With GW (G0W0 from PBE), we obtain for cubic NiAl2 (Fm-3m) a calculated band gap of 0.0 eV.
Calculations on CdPb2HgS3Se (Pm) with SCAN0 yield a calculated band gap of 2.7 eV.
Calculations on orthorhombic In4NP2As (Amm2) with vdW-DF-cx yield a calculated band gap of 0.0 eV.
With LDA, we obtain for rhombohedral Zr3SeS5 (R3) (+0.5% (0001) biaxial strain) a calculated band gap of 0.8 eV.
With SCAN, we obtain for CuY2S3 (P-3m1) a calculated band gap of 0.0 eV.
With B3PW91, we obtain for trigonal In5GaAs6 (P3m1) a calculated band gap of 0.6 eV.
With LDA+U+SOC, we obtain for rhombohedral Li4CuBr5 (R3m) a calculated band gap of 2.2 eV.
With PBEsol+D3, we obtain for monoclinic Na2BeGeSe2S2 (C2) a calculated band gap of 2.4 eV.
With GLLB-SC, we obtain for rhombohedral ordered In0.5Al0.5N (R-3m) (-0.8% (11-20) biaxial strain) a calculated band gap of 3.2 eV. When In0.5Al0.5N (alloy, wurtzite, P63mc) is measured, the optical gap is 2.56 eV (film, sputtered on sapphire, degenerate n-type 10^20-10^21 cm-3, Burstein-Moss shifted).
Calculations on MoS3 (Pnma) with DSH yield a calculated band gap of 1.6 eV.
Calculations on tetragonal AlBP2 (P-4m2) with HSE06 yield a calculated band gap of 1.3 eV.
Calculations on GaSb (+2% (001) biaxial strain) with mBEEF yield a calculated band gap of 0.0 eV. Measurements on unstrained GaSb (zincblende, F-43m) find a band gap of 0.81 eV (4 K).
With HSE06, we obtain for hexagonal TaW2ReP4 (P-6m2) a calculated band gap of 0.0 eV.
Calculations on triclinic BeAg2GeTe3Se (P1) with PBEsol+D3 yield a calculated band gap of 0.4 eV.
With HSE06, we obtain for hexagonal Lu2ZnC (P63/mmc) (cell parameters taken from Sc2ZnC) a calculated band gap of 0.0 eV.
With HSE06, we obtain for tetragonal Li4TiS4 (I-42m) a calculated band gap of 3.5 eV.
With r²SCAN, we obtain for Na3LiH4Se4 (P1) a calculated band gap of 3.2 eV.
With HSE06, we obtain for tetragonal ZrPd3 (I4/mmm) a calculated band gap of 0.0 eV.
Calculations on hexagonal CaZnOS (P63mc) (under uniaxial strain of -0.75% in the [11-20] direction) with LDA+U yield a calculated band gap of 2.7 eV. In experiments on unstrained CaZnOS (P63mc), the band gap is 3.7 eV (experimental value quoted from Sambrook et al. 2007).
Calculations on tetragonal InAl2P3 (I-4m2) (under uniaxial strain of +2% in the [001] direction) with DSH yield a calculated band gap of 2.3 eV.
Calculations on NaLiS (F-43m) with mBEEF yield a calculated band gap of 4.4 eV.
With HSE06, we obtain for tetragonal MgBePb2P4 (I-4) a calculated band gap of 0.9 eV.
With HSE06, we obtain for tetragonal SrWS4 (I41/a) a calculated band gap of 2.0 eV.
Calculations on tetragonal ordered Sn0.25Ge0.125Si0.625 (P-42m) with HSE06 yield a calculated band gap of 0.8 eV.
With LAK, we obtain for trigonal LaSc2Al3N6 (P3m1) (cell parameters taken from YSc2Al3N6) a calculated band gap of 0.0 eV.
With SCAN0, we obtain for rhombohedral B3N2As (R32) a calculated band gap of 2.9 eV.
Calculations on monoclinic Sc3HfTa2P6 (C2/m) (cell parameters taken from Sc3HfZr2P6) with PBEsol yield a calculated band gap of 0.0 eV.
With r²SCAN+D4, we obtain for orthorhombic CaIn2O4 (Cmcm) (+1.5% (100) biaxial strain) a calculated band gap of 2.3 eV. Measurements on unstrained CaIn2O4 (orthorhombic, Pnma) find a band gap of 3.88 eV (powder, diffuse reflectance).
With LDA, we obtain for tetragonal CdPbBi2 (I-42d) a calculated band gap of 0.0 eV.
Calculations on tetragonal SrPdAl3 (I4mm) with HSE06 yield a calculated band gap of 0.0 eV.
With M06-2X, we obtain for GeSi7 (Pmm2) (+3% uniaxial strain along [001]) a calculated band gap of 2.9 eV.
Calculations on tetragonal MgScCu2 (P4/mmm) with r²SCAN yield a calculated band gap of 0.0 eV.